First-principles data

MoW2Ta2N5 in P3m1, uniaxial [0001] strain of +2.4% by DFT-PBEsol -> volume 10 Å³/atom
Mn2Fr2BrCl5 in Amm2 by DFT-PBEsol (remark: not the ground state) -> volume 29 Å³/atom
Rb2PdSe2 in Immm by PET-OMAD-S (machine-learned potential) -> volume 29 Å³/atom
titanium monoboride in I41/amd by MACE-MPA-0 (machine-learned potential) -> volume 10 Å³/atom; vs experiment: TiB (Pnma): volume 10.67 Å³/atom (diffraction)
Co2NiSi3P6 in C2 by DFT-PBEsol -> volume 16 Å³/atom
InB3As4 in R3m, pressurized to 10 GPa by PET-MAD-S 1.6 (machine-learned potential) -> volume 15 Å³/atom
LaScInN3 in Imm2 by DFT-r2SCAN -> volume 15 Å³/atom
Ag4PtPd4 in I4/mmm by DFT-PBEsol -> volume 15 Å³/atom
AlTi3Zr2 in R-3m by r2SCAN+SOC -> volume 19 Å³/atom
ZrHfC2 in P4/mmm by PET-OMAD-S (machine-learned potential) -> volume 12 Å³/atom
monoclinic cobalt diarsenide by DFT-PBEsol -> volume 15 Å³/atom; vs experiment: volume 15.42 Å³/atom (diffraction)
strontium telluride in P63/mmc, uniaxial [11-20] strain of +1.2% by DFT-PBEsol -> volume 37 Å³/atom